At the r2SCAN+rVV10 level, monoclinic WMo2O7 (space group #14) shows a density of 7.20 g/cm^3, a formation energy ΔEcp relative to the most competing phases of 22 meV atom⁻¹, an E_coh of 6.24 eV per atom and a Fermi-level density of states of 0.14 per eV per atom.

According to r2SCAN+rVV10, GaAlTeSe2 (space group Cc) has a net magnetization of 0.00 Bohr magnetons per atom.

According to r2SCAN+U, NiSi2O5 (space group Pbcn) has a calculated Eg (direct) of 3.56 eV.

According to r2SCAN, SrAgAl (space group C2/m) has a formation enthalpy of -0.30 eV per atom.

At the AFQMC on cohesion (against r2SCAN) level, hexagonal Be3AlN3 (space group #194) shows a change in cohesive energy on going from DFT to auxiliary-field QMC of -0.07 eV per atom.

At the PBEsol level, VWSi2 (space group Pm) shows a density of 8.95 g/cm^3 and a Fermi-level density of states of 0.62 per eV per atom.

At the a learned potential, Reuss's bound at 300 K, on a structure that the potential relaxed and DFT didn't level, Mg3VO4 (space group Pm-3m) shows a MLFF Reuss bound on the bulk modulus at T = 300 K of 167.3 GPa.

According to r2SCAN+rVV10, orthorhombic lithium ozonide (space group #63) has a volume of 9.5 A^3/atom. When LiO3 (Imm2) is measured, the volume is 9.78 Å³/atom (diffraction).

At the PBEsol level, the hexagonal Ti2Mn3Al (10-11) surface (space group #194) (spin-restricted) shows a surface formation energy of 2.97 J m⁻².

According to r2SCAN, trigonal ZnMo2O6 (space group #150) has a net magnetization of 0.22 Bohr magnetons per atom.

According to r2SCAN+rVV10, monoclinic Bi2IrSe5 (space group #12) has a density of 8.16 g/cm^3, a formation energy ΔEcp relative to the most competing phases of 82 meV atom⁻¹ and an E_coh of 3.62 eV per atom.

According to r2SCAN, monoclinic Cu4MgO5 (space group #15) has a volume of 9.9 A^3/atom.